Calculated properties

monoclinic TaSbO4 (C2/c, No. 15) by HSE06 → calculated minimum direct energy gap 3.80 eV, density 7.66 g/cm3, decomposition energy (negative if stable) 124 meV per atom; vs experiment: TaSbO4 (stibiotantalite, Pna21): density 7.53 g/cm³ (calculated from X-ray cell); TaSbO4 (Pna21): band gap 3.7 eV (powder, diffuse reflectance)
orthorhombic AgCu2PSe3S (Pmn2_1, No. 31) by HSE06 → calculated minimum direct energy gap 1.72 eV
NaCa2ScO4 (Fmm2) by HSE06 → calculated minimum direct energy gap 5.64 eV
Na2S2O3 (Cm) by HSE06 → calculated minimum direct energy gap 5.78 eV
orthorhombic SnBrF (Pnma, No. 62) by HSE06 → calculated minimum direct energy gap 3.75 eV
cubic Sc2Cr3O12 (scandium chromate) (Ia-3d, No. 230) by r2SCAN → calculated minimum direct energy gap 2.57 eV
tetragonal InO (indium monoxide) (I4/mmm, No. 139) by HSE06 → calculated minimum direct energy gap 1.63 eV, density 5.98 g/cm3
trigonal AgRh(CO3)2 (P-3c1, No. 165) by HSE06 → calculated minimum direct energy gap 3.85 eV
orthorhombic BaSn2Te2S (Imm2, No. 44) by HSE06 → calculated minimum direct energy gap 0.72 eV
tetragonal SnO2 (stannic oxide) (I4/m, No. 87) by HSE06 → calculated minimum direct energy gap 3.85 eV; vs experiment: SnO2 (rutile, P42/mnm): band gap 3.6 eV (direct, low temperature)
B1 silver(I) chloride by HSE06 → calculated minimum direct energy gap 4.53 eV; vs experiment: smallest direct gap 5.15 eV
monoclinic CsAg3S2 (C2/m, No. 12) by HSE06 → calculated minimum direct energy gap 1.33 eV